Computed values

vdW-DF-cx run on ordered PbS0.5Se0.5, nanosheet, +2% in-plane biaxial strain (remark: doubtful) finished: ionization energy = 4.6 eV
PBE0 run on alpha-cristobalite SiO2 in P41212 finished: calculated band gap = 8.1 eV; vs experiment: SiO2 (phase not stated): band gap 9.0 eV (300 K)
EAM (force field) run on cubic NiTa2 in Fm-3m finished: volume = 17 Å³ per atom; vs experiment: NiTa2 (I4/mcm): volume 15.55 Å³/atom (diffraction)
r2SCAN meta-GGA run on monoclinic La5YO9 in Cm finished: calculated band gap = 4.3 eV
DFT-LDA run on SnGeS3Se in P1, +1.5% biaxial strain in the (001) plane finished: volume = 25 Å³ per atom
MEAM (force field) run on monoclinic MnFe2 in C2/m, [001] axis strained uniaxially by -2.4% (remark: doubtful) finished: energy relative to the unstrained cell = 3.351 meV/atom, uniaxial stress, positive in tension = -3.891 GPa
DFT (PBEsol) run on SnSi6Ge7 in R3, -1.6% biaxial strain in the (0001) plane finished: lattice constant a = 10.36 Å, lattice constant c = 9.818 Å, density = 4.344 g/cm³, mean distance to the nearest neighbour = 2.392 Å, shortest distance from Ge to its first shell of neighbours = 2.371 Å, longest distance from Ge to its first shell of neighbours = 2.607 Å
r2SCAN+D3(BJ) run on δ-HAlO2 in Pmn21 (remark: doubtful: it includes the strain energy of another functional's geometry) finished: formation energy = -2.6 eV per atom; vs experiment: HAlO2 (boehmite, Cmcm): formation enthalpy -2.591 eV/atom (298 K)